trigonal HgCdTe2 [P3m1] (under uniaxial strain of +2.4% in the [1-100] direction) was studied in PET-OMAD-S (machine-learned potential), where its volume equals 34.7 Å³ per atom.

HgCl [I4/mmm] (+1% biaxial strain in the (100) plane) was studied in r2SCAN+D3(BJ), where its volume equals 27.3 Å³ per atom. Experiment gives unstrained HgCl (I4/mmm) a volume of 27.35 Å³/atom (diffraction).

Ti4VN5 [R-3m] (+1.5% biaxial strain in the (11-20) plane) was studied in LDA, where its density of states within about 0.2 eV of the Fermi level equals 0.479 states/eV per atom.

monoclinic CrLiGe2O6 [C2/c] was studied in r²SCAN, where its net moment equals 0.30 μB per atom.